{"formula": "Zn₂SiO₄ (zinc silicate)", "sg": "No. 121", "case": "pressurized to 6 GPa", "xc": "HSEsol", "calculated band-gap energy [eV]": 4.7, "measured": "Zn2SiO4 (willemite, R-3) at ambient pressure: band gap = 5.4 eV"}
{"formula": "K₂Ca₂BiAs", "sg": "No. 99", "xc": "HSE", "calculated band-gap energy [eV]": 1.6}
{"formula": "Ga₂SiTe", "sg": "No. 122", "case": "ε_[001] = +2%, uniaxial", "xc": "TPSSh", "calculated band-gap energy [eV]": 1.3}
{"formula": "ZrTiMoCu", "sg": "No. 216", "xc": "rev-vdW-DF2", "calculated band-gap energy [eV]": 0.0}
{"formula": "Ba4Pt", "sg": "Pm-3m", "xc": "vdW-DF-C09", "calculated band-gap energy [eV]": 0.0}
{"formula": "Hf2GaAl3", "sg": "R-3m", "xc": "HISS", "calculated band-gap energy [eV]": 0.0}
{"formula": "CsPbCO₃F", "sg": "No. 187", "xc": "HSEsol", "calculated band-gap energy [eV]": 4.6, "measured": "optical gap = 4.15 eV (at an unstated temperature, by UV-visible diffuse reflectance)"}
{"formula": "TiIrGe", "sg": "No. 187", "case": "ε_[0001] = +0.75%, uniaxial", "xc": "WC", "calculated band-gap energy [eV]": 0.0, "measured": "unstrained TiIrGe (Pnma): band gap = 0 eV (a metal, no gap)"}
{"formula": "Ga₂SeS₂", "sg": "No. 8", "xc": "GW (G0W0 from r2SCAN)", "calculated band-gap energy [eV]": 2.3}
{"formula": "Mg3HgO4", "sg": "R-3m", "xc": "M06-SX", "calculated band-gap energy [eV]": 2.8}
{"formula": "Ru₅Ni", "sg": "No. 187", "case": "pressurized to 10 GPa", "xc": "HSEsol", "calculated band-gap energy [eV]": 0.0}
{"formula": "SrFeCoSi₂", "sg": "No. 119", "case": "+0.75% equibiaxial strain in (001)", "xc": "HSE", "calculated band-gap energy [eV]": 0.0}
{"formula": "VNbC₂", "sg": "No. 141", "case": "same cell size and shape as TaNbC₂", "xc": "HSE", "calculated band-gap energy [eV]": 0.0}
{"formula": "ordered Sc₀.₇₅Al₀.₂₅N", "sg": "No. 221", "case": "pressurized to 5 GPa", "xc": "WC", "calculated band-gap energy [eV]": 0.3}
{"formula": "CdGaSbSe", "sg": "No. 160", "case": "-2% equibiaxial strain in (0001)", "xc": "HSE", "calculated band-gap energy [eV]": 0.9}
{"formula": "CdZnSe2", "sg": "Pmc21", "xc": "GW (G0W0 from r2SCAN)", "calculated band-gap energy [eV]": 2.0, "measured": "CdZnSe2 (alloy, F-43m): band gap = 2.1 eV (experimental value quoted from Adachi's 2009 compilation)"}
{"formula": "Mg₄HgS₂Se₃", "sg": "No. 160", "case": "under +3.6% shear between [11-20] and [0001]", "xc": "M06-SX", "calculated band-gap energy [eV]": 1.9}
{"formula": "Y₂InCu₃", "sg": "No. 99", "case": "same cell size and shape as Y₂AgCu₃", "xc": "HSE03+SOC", "calculated band-gap energy [eV]": 0.0}
{"formula": "cubic strontium chloride", "case": "(111) in-plane biaxial strain of +2.4%, no out-of-plane cell relaxation", "xc": "GW (G0W0 from LDA)", "calculated band-gap energy [eV]": 7.4, "measured": "unstrained SrCl2 (Fm-3m): band gap = 7.5 eV (Cl K and L2)"}
{"formula": "Hf₂CO", "sg": "No. 141", "xc": "r²SCAN", "calculated band-gap energy [eV]": 0.0}
{"formula": "NaAu3TiS4", "sg": "P-43m", "xc": "M08-SO", "calculated band-gap energy [eV]": 3.2}
{"formula": "Ga₅N₂As₂Sb", "sg": "No. 160", "xc": "optB88-vdW", "calculated band-gap energy [eV]": 0.0}
{"formula": "Sc₃CoAl₃Si₂", "sg": "No. 189", "xc": "HSE12s", "calculated band-gap energy [eV]": 0.0}
{"formula": "chalcopyrite CdSnAs2", "sg": "I-42d", "xc": "HSEsol", "calculated band-gap energy [eV]": 0.2, "measured": "band gap = 0.26 eV"}